First-principles data

V6Sn5O24 in P1 by r2SCAN → cell volume per atom 16.5 Å3/atom
TlNbF6 in R-3 by r2SCAN+rVV10 → cell volume per atom 15.4 Å3/atom
Na5SiO3N in P2_1/m by r2SCAN → cell volume per atom 12.7 Å3/atom
ScLaS3 in Pnma by HSE06 → cell volume per atom 22.7 Å3/atom
ZnPt2Co in P4/mmm by r2SCAN → cell volume per atom 13.9 Å3/atom
Rh5MnY2B2 in P4/mbm by r2SCAN → cell volume per atom 14.3 Å3/atom
TaSn3Zr2LiO13 in P2_1 by HSE06 → cell volume per atom 11.8 Å3/atom
Al4Zn7Cu2Li4Se16 in I-42m by r2SCAN → cell volume per atom 22.0 Å3/atom
Ca3C18F2 in P-62m by r2SCAN+rVV10 → cell volume per atom 10.3 Å3/atom
LaCaGe3 in Fmmm by r2SCAN → cell volume per atom 26.0 Å3/atom
Cu8Bi4O4S7 in I-4m2 by r2SCAN+rVV10 → cell volume per atom 15.8 Å3/atom
wurtzite MgSe in P63mc by r2SCAN+rVV10 → cell volume per atom 26.1 Å3/atom
GaCuBa in C2/m by r2SCAN → cell volume per atom 27.4 Å3/atom
Sc6Cs2S9 in P-31m by r2SCAN+rVV10 → cell volume per atom 23.7 Å3/atom
BeZnGa2As2Te2 in P2221 by r2SCAN → cell volume per atom 24.1 Å3/atom
GaZn2Nb in P4/mmm by revTPSS → cell volume per atom 14.7 Å3/atom
TlSr2Cr2OsO12 in C2/c by r2SCAN → cell volume per atom 15.0 Å3/atom
Be4CuO5 in P4_2/mmc by r2SCAN+U → cell volume per atom 7.6 Å3/atom
CaHf2N2 in R-3m by r2SCAN → cell volume per atom 15.3 Å3/atom
enargite-type Cu3PSe4 by r2SCAN → cell volume per atom 20.4 Å3/atom [measured: volume 20.45 Å³/atom (diffraction)]
InAlP2O8 in C2/m by PBE0 → cell volume per atom 10.9 Å3/atom
Mg2KHTe2 in P4/mmm by r2SCAN+rVV10 → cell volume per atom 25.4 Å3/atom
Zr12CdTlC6Te4 in P-6 by r2SCAN → cell volume per atom 18.3 Å3/atom
InNHF in Pmn2_1 by HSE06+D3 → cell volume per atom 11.1 Å3/atom